LiScSi₂O₆ pyroxene [C2/c, No. 15]
functional: HSE06, of the electrons alone, at long wavelengths
birefringence δ: 0.011
RI: 1.687
experimental value: refractive index = 1.702 (at 589 nm, least principal value, optical measurement)

hexagonal ErInO₃
functional: r2SCANh, of the electrons alone, at long wavelengths
birefringence δ: 0.029
RI: 1.966

TlBH₄ [P4₂/nmc, No. 137]
functional: r2SCAN0, of the electrons alone, at long wavelengths
birefringence δ: 0.003
RI: 1.811

copper vanadium oxide (CuV₂O₆) [P-1, No. 2]
functional: HSE06, on the structure from r2SCAN+U, of the electrons alone, at long wavelengths
birefringence δ: 0.152
RI: 2.125

Ba₃ZnTiWO₉ [P3m1, No. 156]
functional: r2SCANh, of the electrons alone, at long wavelengths
birefringence δ: 0.046
RI: 2.121

Li₂Cr(CO₃)(PO₄) [P2₁, No. 4]
functional: HSE06, on the structure from r2SCAN+U, of the electrons alone, at long wavelengths
birefringence δ: 0.116
RI: 1.663

cesium telluride (Cs₅Te₃) [I4/m, No. 87]
functional: HSEsol, of the electrons alone, at long wavelengths
birefringence δ: 0.082
RI: 2.039

CaWO4 [I41/a]
functional: r2SCANh, of the electrons alone, at long wavelengths
birefringence δ: 0.009
RI: 1.862
experimental value: size of the birefringence = 0.016 (scheelite, at 589 nm, natural), refractive index = 1.92 (tetragonal, anisotropic)

magnesium cadmium zinc telluride (Mg₂CdZn₂Te₅) [C2, No. 5]
functional: r2SCAN, of the electrons alone, at long wavelengths
birefringence δ: 0.016
RI: 2.538

radium zirconium oxide (RaZr₆O₁₃) [P-1, No. 2]
functional: r2SCANh, of the electrons alone, at long wavelengths
birefringence δ: 0.062
RI: 2.021

dysprosium silver selenide (DyAgSe₂) [P2₁2₁2₁, No. 19]
functional: r2SCANh, of the electrons alone, at long wavelengths
birefringence δ: 0.115
RI: 2.689

CaAl2Si6O16 [P1]
functional: r2SCAN, of the electrons alone, at long wavelengths
birefringence δ: 0.012
RI: 1.547

sodium gadolinium titanium oxide (NaGdTi₂O₆) [Pmn2₁, No. 31]
functional: HSE06, on the structure from r2SCAN+U, of the electrons alone, at long wavelengths
birefringence δ: 0.067
RI: 2.255

trirutile MgSb₂O₆
functional: r2SCANh, of the electrons alone, at long wavelengths
birefringence δ: 0.080
RI: 1.908
experimental value: refractive index = 1.885 (bystromite, at 589 nm)

Cu2HgSiSe3S [Cm]
functional: r2SCAN, of the electrons alone, at long wavelengths
birefringence δ: 0.228
RI: 3.234

NaCo2(SeO4)2(OH)·H2O [Cm]
functional: HSE06, on the structure from r2SCAN+U, of the electrons alone, at long wavelengths
birefringence δ: 0.058
RI: 1.712

LiGaGe2Se6 [Cc]
functional: HSEsol, of the electrons alone, at long wavelengths
birefringence δ: 0.111
RI: 2.412

tetragonal AgInS₂
functional: HSEsol, of the electrons alone, at long wavelengths
birefringence δ: 0.010
RI: 2.460
experimental value: refractive index = 2.5 (chalcopyrite)

cadmium scandium oxide (CdSc₂O₄) [Fd-3m, No. 227]
functional: r2SCAN, of the electrons alone, at long wavelengths
birefringence δ: 0.000
RI: 2.049

copper scandium selenide (Cu₃ScSe₃) [R-3, No. 148]
functional: HSE06, of the electrons alone, at long wavelengths
birefringence δ: 0.210
RI: 3.063

rubidium indium sulfide (RbIn₃S₅) [P2/m, No. 10]
functional: HSE06, of the electrons alone, at long wavelengths
birefringence δ: 0.125
RI: 2.313

α-Bi₂Ti₄O₁₁
functional: r2SCANh, of the electrons alone, at long wavelengths
birefringence δ: 0.119
RI: 2.369

GaAlSb2 [R3m]
functional: r2SCAN, of the electrons alone, at long wavelengths
birefringence δ: 0.041
RI: 3.562

Na3WN3 [Cc]
functional: r2SCAN, of the electrons alone, at long wavelengths
birefringence δ: 0.210
RI: 2.053

magnesium beryllium nitride (MgBe₂N₂) [P-3m1, No. 164]
functional: r2SCANh, of the electrons alone, at long wavelengths
birefringence δ: 0.056
RI: 2.068

Cu₂HgSiSeS₃ [Pmn2₁, No. 31]
functional: r2SCANh, of the electrons alone, at long wavelengths
birefringence δ: 0.147
RI: 2.721

MgGaF5 [C2/c]
functional: r2SCAN0, of the electrons alone, at long wavelengths
birefringence δ: 0.012
RI: 1.401

SmAlO3 [Pnma]
functional: PBE0, of the electrons alone, at long wavelengths
birefringence δ: 0.032
RI: 1.977

SrGa2O4 [P63]
functional: r2SCANh, of the electrons alone, at long wavelengths
birefringence δ: 0.036
RI: 1.752

magnesium vanadium oxide (Mg₂VO₃) [P-3m1, No. 164]
functional: HSE06, on the structure from r2SCAN+U, of the electrons alone, at long wavelengths
birefringence δ: 0.127
RI: 1.931

lithium tantalum oxide (Li₈TaO₆) [P-1, No. 2]
functional: HSE06, on the structure from r2SCAN, of the electrons alone, at long wavelengths
birefringence δ: 0.043
RI: 1.815

AgAlGeO₄ [R3c, No. 161]
functional: r2SCAN, of the electrons alone, at long wavelengths
birefringence δ: 0.049
RI: 1.547